Computed values

When C19H13N3 (P-1) is calculated with r²SCAN+rVV10, the mean atomic volume is 10.1 Å³/atom.
When CoFe(PO4)F (Cc, #9) is calculated with r²SCAN+U, the mean atomic volume is 11.3 Å³/atom. In the lab, CoFe(PO4)F (Cc) shows a volume of 11.29 Å³/atom (diffraction).
When Ca7Al10 (R-3m) is calculated with r²SCAN, the mean atomic volume is 24.4 Å³/atom.
We ran r²SCAN on TiWSi (Pnma, #62) and found that its mean atomic volume is 15.2 Å³/atom.
We ran r²SCAN on UCoGe (Pnma, #62) and found that its mean atomic volume is 17.6 Å³/atom.
We ran r²SCAN+rVV10 on Ca3AlSb3 (Pnma, #62) and found that its mean atomic volume is 29.3 Å³/atom.
When KIn2AcBr6 (R3, #146) is calculated with r²SCAN+rVV10, the mean atomic volume is 38.5 Å³/atom.
When Zn2SnSiP4 (I-4) is calculated with r²SCAN, the mean atomic volume is 20.7 Å³/atom.
We ran r²SCAN+rVV10 on C8H24O4P2S (P42/nmc, #137) and found that its mean atomic volume is 8.2 Å³/atom.
We ran r²SCAN+U on NaMo2O2(PO4)(P2O7) (P-1) and found that its mean atomic volume is 13.4 Å³/atom. Experiment gives it a volume of 12.98 Å³/atom (diffraction).
We ran r²SCAN on NiGaSi (F-43m, #216) and found that its mean atomic volume is 13.8 Å³/atom.
We ran r²SCAN on CuTa2O6 (Imm2) and found that its mean atomic volume is 12.1 Å³/atom.